Calculated properties

We ran DFT-PBE on monoclinic La₂LuO₆Y (space group P2₁/c) ((001) plane strained biaxially by +2%) and found that its calculated minimum vertical band gap is 4.300 eV.
When monoclinic Al₆Cu₂Mo₂Ta (space group Cm) (+1.6% biaxial strain in (001), no Poisson relaxation) is calculated with PET-OMat-S (machine-learned potential), the strain energy is 6.869 meV per atom and the average in-plane normal stress (+ tensile, − compressive) is 4.426 GPa.
We ran DFT-PBE on InGa2Al3P6 (space group Pm) (+1.5% biaxial strain in the (010) plane) and found that its directionally averaged hole effective mass (harmonic mean) is 0.314 m₀.
We ran PBE+D3(BJ) on AgI (space group F-43m) (started as I-4m2) (remark: without LO-TO splitting) and found that its top zone-centre optical mode is 105 cm-1. In experiments on AgI (P63mc), the highest zone-centre phonon is 112 cm⁻¹ (nanostructure, Raman scattering).
We ran DFT-r2SCAN on rhombohedral B₂HgO₆Sr₂ (space group R-3m) ((0001) plane strained biaxially by -3%) and found that its calculated minimum vertical band gap is 1.818 eV.
We ran MACE-MPA-0 (machine-learned potential) on orthorhombic BaCdOS (space group Cmcm) and found that its bulk elastic modulus is 56 GPa.
We ran PET-OMat-S (machine-learned potential) on NbMo2CN2 (space group P-6m2) and found that its single-crystal elastic constant C44 is 198.8 GPa.
We ran DFT (LDA) on HfZrO4 (space group Pc) (+2% biaxial strain in the (100) plane) and found that its distance from O to its farthest first-shell neighbor is 2.271 Å and its strain perpendicular to the (100) plane is -1.586 %.
When anhydrite III (calcium sulfate) (space group P6₂22) is calculated with DFT (LDA), the ΔE_f is -2.64 eV/atom. Measurements on it find a formation enthalpy of -339.58 kcal/mol, or -2.4543 eV/atom (β, soluble).
We ran SevenNet-0 (machine-learned potential) on CaCdSi2O6 (space group C2/c) and found that its G_VRH is 38.32 GPa, its Young's modulus (Voigt–Reuss–Hill average) is 100.8 GPa, its Poisson's ratio (Hill) is 0.315, its v_L (polycrystal) is 5.969 km s⁻¹, its S-wave velocity of the polycrystalline material is 3.100 km s⁻¹ and its Debye temperature Θ_D from the average sound velocity is 442.9 K.
When tetragonal Cu₂O₃Zn (space group P4/nmm) is calculated with vdW-DF2 (remark: doubtful: it includes the strain energy of another functional's geometry), the ΔE_f is -0.84 eV/atom.
We ran DFT-PBE on trigonal AlAsGaSb (space group P3m1) and found that its single-crystal elastic constant C33 is 119.0 GPa, its single-crystal elastic constant C44 is 26.70 GPa, its Poisson's ratio (Hill) is 0.247, its empirical Vickers hardness estimate is 5.023 GPa, its v_L (polycrystal) is 4.658 km s⁻¹ and its S-wave velocity of the polycrystalline material is 2.700 km s⁻¹.
We ran CHGNet 0.3.0 (machine-learned potential) on tetragonal AlGe₂O₆Ta (space group P4/mmm) (pressure: 20 GPa) and found that its average volume per atom is 10.7 Å3/atom.
We ran HSE03 on tetragonal F₄KNaNi (space group I4mm) and found that its magnetic moment per atom is 0.29 Bohr magnetons per atom.
When In3PAs2 (space group Pmm2) (+2% biaxial strain in the (001) plane, other dimensions held) is calculated with DFT-HSE06, the calculated minimum vertical band gap is 0.386 eV. In experiments on unstrained In3PAs2 (alloy, F-43m), the band gap is 0.7 eV (0 K, transmission edge and photoluminescence).
We ran DFT-PBEsol on hexagonal CsCuI₃ (space group P6₃/mmc) and found that its average volume per atom is 35.0 Å3/atom.
We ran PBE+U on orthorhombic GeO₆Ti₂ (space group C222) (at the lattice parameters of GeHf₂O₆) (remark: doubtful) and found that its directionally averaged hole effective mass (harmonic mean) is 2.772 m₀.
We ran SevenNet-0+D3(BJ) (machine-learned potential) on GeSi2O6 (space group C222) (at 12 GPa) and found that its average volume per atom is 13.3 Å3/atom.
When tetragonal Co₃Fe (space group P4/mmm) is calculated with DFT-PBE, the magnetic moment per atom is 1.89 Bohr magnetons per atom.
We ran PET-MAD-S 1.6 (machine-learned potential) on tetragonal CaS₂Se₂Sn₃ (space group P4/mmm) and found that its ΔE_f is -0.89 eV/atom.
We ran PBE+D3(BJ) on cubic CsO4Cl (space group F-43m) (+1% uniaxial strain along [110], other dimensions held) (remark: doubtful) and found that its directionally averaged hole effective mass (harmonic mean) is 4.317 m₀.
We ran DFT-PBEsol on hexagonal Be₂ClGaN₂ (space group P-6m2) and found that its average electron effective mass is 0.65 m₀.
We ran DFT-PBEsol on trigonal O₈Si₃Zr (space group P3) and found that its average volume per atom is 18.6 Å3/atom.
We ran PET-MAD-S 1.6 (machine-learned potential) on Sn2N2S (space group P63/mmc) and found that its ΔE_f is 0.12 eV/atom.
We ran PBE+D3 on orthorhombic Al₄As₂PSb (space group Pmm2) (at the lattice parameters of Ga₄PAs₂Sb) and found that its calculated energy band gap is 0.91 eV.
We ran DFT-PBEsol on a sheet of PdTaNbS6 (+2% biaxial strain in its plane) and found that its electronic DOS in a window of about ±0.2 eV centered on the Fermi energy is 0.156 states/eV per atom, its strain energy is 8.138 meV per atom and its average in-plane stress (tensile positive) is 2.096 N/m.
When orthorhombic HfNbSi₄Ti₂ (space group Pmmm) is calculated with PET-OMat-S (machine-learned potential), the lowest zone-centre optic mode frequency (negative when imaginary) is -73.86 cm-1.
When SrCaTi2O6 (space group P4mm) is calculated with PW91, the calculated energy band gap is 1.84 eV.
When HfVO4 (space group Pc) is calculated with DFT-PBEsol, the electronic DOS in a window of about ±0.4 eV centered on the Fermi energy is 0.354 states/eV per atom, the spin polarisation in the vicinity of the Fermi level is 97.44 % and the maximum local spin moment is 0.759 Bohr magnetons.
When cubic cesium tellurium iodide (Cs₂TeI₆) (space group Fm-3m) is calculated with DFT (LDA), the calculated energy band gap is 0.94 eV. As measured, Cs2TeI6 (Fm-3m) has an optical gap of 1.59 eV (UV-vis reflectance).
When α-pentatantalum trisilicide (space group I4/mcm) ((110) plane strained biaxially by +0.5%) is calculated with DFT-r2SCAN, the electronic DOS in a window of about ±0.4 eV centered on the Fermi energy is 0.343 states/eV per atom, the strain energy is 1.064 meV per atom and the average in-plane normal stress (+ tensile, − compressive) is 2.172 GPa.
We ran DFT (LDA) on cubic Al₄MgO₈Zn (space group F-43m) (+2% biaxial strain in (111), no Poisson relaxation) and found that its calculated minimum vertical band gap is 3.753 eV.